At the r²SCAN level, Bi2CdN8P2Zn3 (P1) shows an effective mass of electrons of 0.52 m0.
At the GGA-PBEsol level, CdMg2Te3 (Cmc21) shows a volume per atom of 33.6 Å3/atom.
According to r²SCAN, BeTe2Zn (Pmn21) (ε = +2.4% along [001], all other strain components zero) has a lowest q = 0 optical phonon frequency ν_opt (minus sign if imaginary) of 55.44 1/cm, a mean high-frequency relative permittivity of 7.359 and a n∞ (orientational average) of 2.713.
At the r²SCAN level, Co2In3Ti3 (P-62m) (remark: without LO-TO splitting) shows a maximum zone-center phonon frequency (no LO-TO splitting) of 262 1/cm.
At the HSE06 level, Mg2S3TeZn2 (P3m1) (under 4 GPa) shows a theoretical band gap of 1.16 eV.
At the r²SCAN level, AsBa4Bi2SbZn2 (Cm) shows a formation enthalpy of -1.00 eV per atom.
At the HSE06 level, BeH2 (I-42d) shows a theoretical band gap of 5.84 eV.
At the GGA-PBEsol level, NbO10TaV2 (Amm2) shows a lowest q = 0 optical phonon frequency ν_opt (minus sign if imaginary) of -75.21 1/cm, a mean high-frequency relative permittivity of 5.492 and a n∞ (orientational average) of 2.344.
At the TASK level, Cd2Mg3Te6Zn (P1) shows a hole effective mass mh* harmonically averaged over directions of 0.400 m0.
At the HSE06 level, Al2As2InN (Cm) (remark: without LO-TO splitting) shows a maximum zone-center phonon frequency (no LO-TO splitting) of 649 1/cm.
At the BLYP level, beta-HgS (F-43m) (+1% uniaxial strain along [001], other dimensions held) (remark: without LO-TO splitting) shows a maximum zone-center phonon frequency (no LO-TO splitting) of 132 1/cm. In experiments on HgS (F-43m), the highest zone-centre phonon is 177 cm⁻¹ (film, optical spectra).
At the HISS level, BaFScSi (P4/nmm) ((100)-plane biaxial strain: +1.5%) shows a lowest q = 0 optical phonon frequency ν_opt (minus sign if imaginary) of 54.96 1/cm.
At the HSE06 level, Ag6S6Te (R-3m) shows a volume per atom of 21.4 Å3/atom.
According to PET-OMat-S (machine-learned potential), Ce3Na2RbS6 (C2/m) has an incompressibility of 36 GPa.
According to HSE06, AuCNb2 (R3m) has a lowest q = 0 optical phonon frequency ν_opt (minus sign if imaginary) of 91.80 1/cm.
At the GGA-PBEsol level, CoGePt (F-43m) shows a lowest q = 0 optical phonon frequency ν_opt (minus sign if imaginary) of 200.2 1/cm.
According to r²SCAN, TlInCd2F4Cl2 (I4mm) (at 4 GPa) has a lowest q = 0 optical phonon frequency ν_opt (minus sign if imaginary) of 21.93 1/cm, a mean high-frequency relative permittivity of 3.632 and a n∞ (orientational average) of 1.906.
According to PET-OMat-S (machine-learned potential), AgGe2LaRu2 (P4mm) has a Voigt–Reuss–Hill shear modulus of 27.62 GPa, a Hill Young's modulus EH of 75.73 GPa, an elastic stiffness coefficient c11 of 169.9 GPa, an elastic stiffness coefficient c12 of 64.46 GPa, an elastic stiffness coefficient c13 of 63.16 GPa and an elastic stiffness coefficient c33 of 159.5 GPa.
According to LDA (VWN), F4Si (I-43m) (under 4 GPa) has a theoretical band gap of 7.73 eV.
According to HSE06, CoI6Sn2 (C2/m) (with the lattice vectors of CoPb2I6) has a highest spin moment of any atom of 2.679 μB.
At the HSE06 level, chalcopyrite Sb2SnZn shows a theoretical lowest direct band-gap energy E_dir of 0.498 eV. Measurements on it find a band gap of 0.4 eV (chalcopyrite, 298 K).
At the PBEsol+DMFT level, Ti3Zr3Au2 (R32) shows a theoretical band gap of 0.00 eV.
At the LDA level, Ge9Si (I-4m2) (-0.8% axial strain in the [110] direction) shows a volume per atom of 21.5 Å3/atom.
At the GGA-PBEsol level, C3Si2Ti (P3m1) (remark: doubtful) shows a static k value of 16.9.
According to HSE06, CdHf2Mg2O8Zn (Imm2) has a ρ_calc of 6.869 g/cm3, an average nearest-neighbour interatomic distance of 2.059 Å, a cell parameter a of 6.128 Å, a unit-cell parameter b of 6.353 Å, a lattice constant c of 8.836 Å and a mean distance d_avg of the 6 nearest atoms from the Hf site of 2.088 Å.
At the HSE06 level, NbRu2Al (Fm-3m) (+1.6% uniaxial strain along [001], other dimensions held) shows an elastic strain energy of 5.219 meV/atom and a stress along the uniaxial loading direction (positive for tension) of 7.160 GPa.
According to r²SCAN, Br6Li3Lu (R3) has a hole effective mass mh* harmonically averaged over directions of 0.984 m0.
At the r2SCAN+rVV10 level, NaIn3 (I4/mmm) shows a formation enthalpy of -0.15 eV per atom.
At the LDA+U+SOC level, Co4MnSc (F-43m) shows a net magnetic moment μ of 1.33 μB per atom.
At the SOGGA level, KNaSb2Zn2 (P-3m1) shows a hole effective mass mh* harmonically averaged over directions of 0.114 m0, a Voigt–Reuss–Hill shear modulus of 20.47 GPa, a Hill Young's modulus EH of 49.23 GPa, an elastic stiffness coefficient c11 of 102.3 GPa and an elastic stiffness coefficient c12 of 31.32 GPa.
According to r2SCAN+SOC, C2GaInSc4 (P-6m2) has a volume per atom of 17.9 Å3/atom.
At the HSE06 level, CdHgSe4Zn2 (Cm) (-1% axial strain in the [100] direction) shows a theoretical band gap of 1.31 eV.